When lanthanum yttrium silicide (La2Y2Si3) (space group P-6m2) is calculated with LDA, the formation energy per atom is -0.3 eV/atom.
When Au4CoAgSn6 (space group P3m1) is calculated with PBEsol, the formation energy per atom is -0.2 eV/atom.
We ran PBEsol on Nd2O2Se (space group P-3m1) and found that its formation energy per atom is -3.0 eV/atom.
We ran PBEsol on the Ag-Au-Sn compound Ag2AuSn (space group F-43m) and found that its formation energy per atom is -0.1 eV/atom.
We ran PET-OMAD-S (machine-learned potential) on Pb2TeSe (space group Pmc2_1) (remark: doubtful: it includes the strain energy of another functional's geometry) and found that its formation energy per atom is -0.4 eV/atom.
We ran LDA on spinel CdGa2O4 and found that its formation energy per atom is -1.9 eV/atom. Experimentally, it has a formation enthalpy of -324.1 kcal/mol (298 K).
When AgLiMn2O4 (space group Pmm2) is calculated with PBEsol, the formation energy per atom is -1.4 eV/atom.
When Pb2AsVO6 (space group Pmm2) is calculated with PBE, the formation energy per atom is -1.5 eV/atom.
We ran PBE on Cd2SnSiO6 (space group R3) and found that its formation energy per atom is -1.7 eV/atom.
We ran PBE on the Ni-Pt compound NiPt (space group Pm-3m) and found that its formation energy per atom is 0.0 eV/atom. In experiments on NiPt (P4/mmm), the formation enthalpy is -19 kJ/mol (298 K, calorimetry).
We ran PBE on IrCu (space group P-6m2) and found that its formation energy per atom is 0.1 eV/atom.
When Pb2Zr2N3Br3 (space group Pmm2) is calculated with r2SCAN (remark: doubtful: it includes the strain energy of another functional's geometry), the formation energy per atom is -0.7 eV/atom.